Calculated properties

## A15 Mo3Pt [Pm-3n]
PBE results
mean atomic volume: 15.7 A^3/atom
experimental value: volume = 15.50 Å³/atom (diffraction)

## tetragonal CeLaTa₂Se₂ [P4mm]
PBE results
mean atomic volume: 26.1 A^3/atom